Calculated properties

Fe2NBr3 in C2/m, No. 12 | r2SCAN+U+rVV10 | mass per unit volume 3.97 g/cc
bismuth ferrite in Ima2, No. 46 | r2SCAN+U | mean atomic volume 12.6 Å3/atom; vs expt.: BiFeO3 (R3c): volume 12.36 Å³/atom (296 K, diffraction)
NH4H2PS2 in Cmme, No. 67 | r2SCAN+D4 | formation enthalpy -0.33 eV atom⁻¹
ZrTiTaB6 in P-6m2, No. 187 | r2SCAN | mass per unit volume 7.63 g/cc | energy relative to the most stable decomposition products 18 meV/atom | cohesive energy of the solid 7.12 eV atom⁻¹ | D(E_F) 0.21 per eV per atom
Fe2CoPd in Fm-3m, No. 225 | PBE | mass per unit volume 8.89 g/cc | energy relative to the most stable decomposition products 167 meV/atom | cohesive energy of the solid 4.55 eV atom⁻¹ | D(E_F) 1.64 per eV per atom
GdRh3B2 in P6/mmm, No. 191 | r2SCAN | magnetization M 1.21 μ_B/atom; vs expt.: saturation moment per atom 1.283 μB
Nb2Fe2SnTe in I-42d, No. 122 | r2SCAN+rVV10 | formation enthalpy -0.17 eV atom⁻¹
lithium manganese oxide in Imma, No. 74 | r2SCAN+rVV10 | mass per unit volume 4.36 g/cc | energy relative to the most stable decomposition products -3 meV/atom | cohesive energy of the solid 5.04 eV atom⁻¹; vs expt.: LiMn2O4 (spinel, Fd-3m): density 4.2 g/cm³
bismuth manganite in C2/c, No. 15 | r2SCAN+U+rVV10 | mass per unit volume 8.44 g/cc | energy relative to the most stable decomposition products -7 meV/atom; vs expt.: BiMnO3 (perovskite): density 8.43 g/cm³ (from unit-cell volume)
RbK3Pd2C4 in P3m1, No. 156 | r2SCAN+rVV10 | B_0 39 GPa
LuAgTeSe in P2_12_12_1, No. 19 | HSE06 | computed E_g 1.68 eV
LiVO2 in C2/m, No. 12 | constrained RPA (on PBEsol's bands without spin) | cRPA Hubbard U for the frontier d bands 4.1 eV | constrained-RPA Hund's rule coupling in the frontier d manifold 0.45 eV | frontier d-band interaction-to-bandwidth ratio U/W (cRPA) 1.83 | energy cost of moving an electron between two ions divided by the hopping broadening of its orbitals 1.27